## cadmium metastannate (CdSnO3) in No. 12, (001) surface plane, 21.1 Å thick film
LAK results
calculated band gap: 1.45 eV
experiment: bulk CdSnO3 (perovskite): band gap = 3.0 eV

## InScSiGeO7 in No. 1
HSE06 results
calculated band gap: 4.89 eV

## HfTa2O6 in I4/mmm, (100) surface, 5.3 Å film
revPBE results
calculated band gap: 0.00 eV

## ordered Ga0.75Al0.25N in No. 156, (11-20) surface plane, 8.0 Å thick film
revPBE+D3(BJ) results
calculated band gap: 1.87 eV
experiment: Ga0.75Al0.25N (alloy): optical gap = 4.2 eV (film, nanostructure, 10 K, approximate absorption edge, waveguide layer in GaN quantum dot heterostructure, photoluminescence excitation)

## spinel sodium tungstate
r2SCAN+rVV10 results
calculated band gap: 5.71 eV

## Sc2InN3 in No. 164, (10-10) surface plane, 5.6 Å thick film
PBE results
calculated band gap: 0.00 eV

## CaSrPBr, thin film exposing the (110) face, ca. 9 Å thick, in the ordered crystal's own setting, outermost Ca sites occupied by Zn
HSE06 results
calculated band gap: 0.00 eV

## Al2InLu2As in No. 38, (010) surface plane, 4.2 Å thick film
PBE results
calculated band gap: 0.00 eV

## AlGa2As3 in No. 36
HSE06@PBE results
calculated band gap: 1.65 eV

## lutetium sulfide (Lu2S3) in No. 167
HSE06@PBE results
calculated band gap: 3.52 eV
experiment: band gap = 3.2 eV

## 3R-MoSSe in R3m, sheet, 2 layers
HSE03 results
calculated band gap: 1.27 eV
experiment: MoSSe (Janus 1H monolayer, P3m1): optical gap = 1.75 eV (monolayer, 77 K, photoluminescence)

## ordered In0.5Ga0.5As in No. 156, (11-20) surface plane, 8.3 Å thick film
HSE06 results
calculated band gap: 1.93 eV
experiment: In0.5Ga0.5As (alloy, F-43m): band gap = 0.72 eV (polycrystal, 300 K, direct, n = 5e16 to 2.5e18 cm-3, photoconductivity)

## zincblende gallium nitride, (110) surface plane, 8.0 Å thick film
vdW-DF results
calculated band gap: 1.49 eV
experiment: bulk GaN (zincblende, F-43m): band gap = 3.3 eV (0 K, direct)

## NbTaVC3 in No. 44, (010) surface plane, 4.4 Å thick film
PBE results
calculated band gap: 0.00 eV

## zincblende gallium antimonide in No. 216, (110) surface plane, 13.0 Å thick film
r2SCAN results
calculated band gap: 0.64 eV
experiment: bulk GaSb (ZnS type, F-43m): band gap = 0.7 eV (298 K)

## NiH, (001) film, about 9 Å thick, with Li for the outermost Ni
PBE results
calculated band gap: 0.00 eV